Task: estimate the r2SCAN result for ordered Al₀.₂₅Ga₀.₇₅N in I4̄2m.
Answer: volume 11.1 Å³/atom

Task: estimate the r2SCAN result for ZnNb₂B₆ in P6/mmm.
Answer: volume 9.1 Å³/atom

Q: What does PET-OMAD-S (machine-learned potential) give for NaYS₂ in P3̄m1?
A: The volume is 22.6 Å³/atom.
In experiments on NaYS2 (R-3m), the volume is 22.49 Å³/atom (302 K, diffraction).

Task: estimate the AM05 result for ordered Hf₀.₅Zr₀.₅Mo₂ in F4̄3m.
Answer: volume 17.6 Å³/atom

Q: What does r2SCAN give for RhAgCu₄ in P4/mmm?
A: The volume is 12.9 Å³/atom.

Q: What does vdW-DF-C09 give for Ag₅Al in P4/mmm?
A: The volume is 16.6 Å³/atom.

Q: What does HSE06 give for ordered In₀.₅Ga₀.₂₅Al₀.₂₅P in Pm?
A: The volume is 23.0 Å³/atom.

Q: What does PBEsol give for Ta₂NbTiN₄ in Pmm2?
A: The volume is 10.4 Å³/atom.

Task: estimate the PET-OMat-S (machine-learned potential) result for Sc₂NiP in Amm2.
Answer: volume 16.8 Å³/atom

Task: estimate the PET-OMAD-S (machine-learned potential) result for CoSi2 in I4/mcm (at 1.5 GPa).
Answer: volume 11.7 Å³/atom
In the lab, CoSi2 (Fm-3m) at ambient pressure shows a volume of 12.87 Å³/atom (diffraction).

Task: estimate the MACE-MPA-0 (machine-learned potential) result for KLiSO₄ in F4̄3m.
Answer: volume 16.7 Å³/atom
Experimentally, KLiSO4 (P63) has a volume of 14.12 Å³/atom (diffraction).

Q: What does r2SCAN give for B3N2P in I-4m2 (at 9 GPa)?
A: The volume is 7.4 Å³/atom.

Q: What does r2SCAN give for LaPdCuZn in R3m (-2.4% isotropic strain within the (112̄0) plane)?
A: The volume is 19.5 Å³/atom.

Task: estimate the HSE06 result for In2Ga3As2Sb3 in Imm2.
Answer: volume 28.7 Å³/atom

Q: What does optPBE-vdW give for SrAuZn₃ in Fmm2?
A: The volume is 21.6 Å³/atom.

Task: estimate the HSE03 result for YZnNiGe₂ in F222.
Answer: volume 16.9 Å³/atom